Computed values

As measured, InCuS2 (chalcopyrite, I-42d) has a band gap of 1.5 eV. According to sX-LDA, InCuS2 (P3m1, #156) has a calculated electronic band gap of 0.00 eV. According to LDA, AlAuYLi (F-43m, #216) has a mean atomic volume of 17.6 Å3/atom. According to HSE06, LaSb2O4Br (P4/mmm, #123) (remark: without LO-TO splitting) has a top zone-centre optical mode of 539 1/cm. According to PET-MAD-S 1.6 (machine-learned potential), Li2BaSiS4 (I-42m) has an elastic stiffness c44 of 23.33 GPa, a Poisson's ratio (Voigt–Reuss–Hill average) of 0.270, a vL (polycrystal) of 5.145 km s⁻¹, a transverse sound velocity vt of the polycrystalline aggregate of 2.888 km s⁻¹ and a θD^el of 341.9 K. According to BEEF-vdW, Y4Zr (I4/m) has a mean atomic volume of 29.9 Å3/atom. At the LDA level, Pt2SnHfSe8 (P2/m, #10) (-2.4% uniaxial strain parallel to [100]) shows a mean atomic volume of 21.9 Å3/atom. According to r2SCAN, In2La3 (Immm, #71) (biaxially strained by -1.2% in the (010) plane) has a frequency of the lowest Γ-point optical mode (negative values denote imaginary frequencies) of -25.89 1/cm. At the r2SCAN level, AgGaGeSeS3 (P1) shows an average electron effective mass of 0.28 mₑ. According to mBEEF, NiAs-type NbS (+1% uniaxial strain parallel to [1-100]) has an average DOS within approximately ±0.2 eV of the Fermi level of 0.629 states/eV per atom, a mean Fermi velocity ⟨vF⟩ of 5.548 10⁵ m/s, an energy difference ΔE with respect to the unstrained lattice of 0.595 meV atom⁻¹ and a tension-positive uniaxial stress of 1.746 GPa. At the PBEsol level, ordered Hf0.75Zr0.25GeSb (I4mm, #107) (at 4 GPa) shows an average DOS within approximately ±0.4 eV of the Fermi level of 0.325 states/eV per atom. At the HISS level, VTaSi2Sb2 (P4mm, #99) shows a mean atomic volume of 16.8 Å3/atom. At the PBEsol level, W2Mo4Co3Ru (Amm2) (remark: doubtful: two programs disagree under PBEsol) shows an average DOS within approximately ±0.4 eV of the Fermi level of 1.025 states/eV per atom and a maximum local spin moment of 0.798 Bohr magnetons. According to r2SCAN, VPbO2 (R-3m) (+2% uniaxial strain along [11-20], other dimensions held) (remark: doubtful: the cells may be in different spin or electronic states, so their differences needn't come from the stated change) has an average DOS within approximately ±0.2 eV of the Fermi level of 0.470 states/eV per atom, a mean Fermi velocity ⟨vF⟩ of 3.628 10⁵ m/s, a DOS spin polarization near EF of 83.92 %, an energy difference ΔE with respect to the unstrained lattice of -0.120 meV atom⁻¹ and a tension-positive uniaxial stress of 2.629 GPa. At the r2SCAN level, InY3O (Pm-3m, #221) shows a Poisson's ratio (Voigt–Reuss–Hill average) of 0.257, a vL (polycrystal) of 5.045 km s⁻¹, a transverse sound velocity vt of the polycrystalline aggregate of 2.887 km s⁻¹ and a θD^el of 342.2 K. At the HSE06 level, LaCuIn (P63/mmc) shows a ΔHf of -0.41 eV atom⁻¹. According to N12, BaNaSF (P4/nmm, #129) has a frequency of the lowest Γ-point optical mode (negative values denote imaginary frequencies) of 63.72 1/cm, a ⟨ε∞⟩ of 3.589, a n_avg (long-wavelength limit, mean over directions) of 1.895 and a birefringence n∥ − n⊥ relative to the optic axis of -0.074. At the HSEsol+SOC level, SnZnAsSb (Cc, #9) shows a calculated minimum direct band gap of 0.212 eV. According to r2SCAN, ZrSnO4 (C2/c) has a calculated electronic band gap of 4.04 eV. Measurements on RuV (Pm-3m) find a volume of 13.37 Å³/atom (diffraction). According to HSE06, B2 RuV has a mean atomic volume of 13.1 Å3/atom. According to HSE12s, Ga2AgLa (R-3m, #166) has an average DOS within approximately ±0.2 eV of the Fermi level of 0.394 states/eV per atom and a mean Fermi velocity ⟨vF⟩ of 6.602 10⁵ m/s. According to PET-MAD-S 1.6 (machine-learned potential), ordered Cd0.6Hg0.4S0.8Te0.2 (Imm2, #44) has a mean atomic volume of 27.4 Å3/atom. In experiments on MgTe (F-43m), the band gap is 3.6 eV. At the LDA level, zinc-blende MgTe shows a calculated minimum direct band gap of 2.371 eV. According to optB88-vdW, TaHf2Se3Te3 (P3m1, #156) (biaxially strained by -3% in the (0001) plane) has an average DOS within approximately ±0.2 eV of the Fermi level of 0.443 states/eV per atom, an energy difference ΔE with respect to the unstrained lattice of 19.48 meV atom⁻¹ and a mean in-plane stress σ∥ (positive = tensile) of -3.932 GPa. At the PET-OMAD-S (machine-learned potential) level, TaTi5 (P-62m, #189) (remark: doubtful: the cell is unstable against strain in DFT) shows an elastic stiffness c44 of 44.23 GPa, a Poisson's ratio (Voigt–Reuss–Hill average) of 0.309, a vL (polycrystal) of 5.316 km s⁻¹, a transverse sound velocity vt of the polycrystalline aggregate of 2.794 km s⁻¹ and a θD^el of 362.5 K. According to LDA, HfCoGa5 (P4/mmm) has an average DOS within approximately ±0.2 eV of the Fermi level of 0.366 states/eV per atom. In the lab, PrSF (P4/nmm) shows a volume of 18.06 Å³/atom (diffraction). At the PBEsol level, PrSF (P4/nmm, #129) shows a mean atomic volume of 17.3 Å3/atom. According to HSE06, Ca2SrO3 (Immm, #71) has a calculated minimum direct band gap of 4.171 eV. According to GW (G₀W₀@HSE06), Ga6As5Sb (P-4m2) (on the lattice of Al6As5Sb) has a calculated minimum direct band gap of 1.304 eV. At the DD-r2SCANH level, KHClI (Pm) shows a calculated electronic band gap of 6.90 eV. According to HSEsol, PtNi2Ge3 (P4/mmm) has an average DOS within approximately ±0.2 eV of the Fermi level of 0.283 states/eV per atom, a GH of 10.81 GPa, a Young's modulus E in the Hill approximation of 31.74 GPa, an elastic stiffness c11 of 192.0 GPa, an elastic stiffness c12 of 141.4 GPa and an elastic stiffness c13 of 156.3 GPa. At the HSE12s level, half-Heusler SnPdZr (remark: without LO-TO splitting) shows a top zone-centre optical mode of 198 1/cm. At the PBEsol level, BiScO4 (C2/c, #15) shows a calculated minimum direct band gap of 0.871 eV.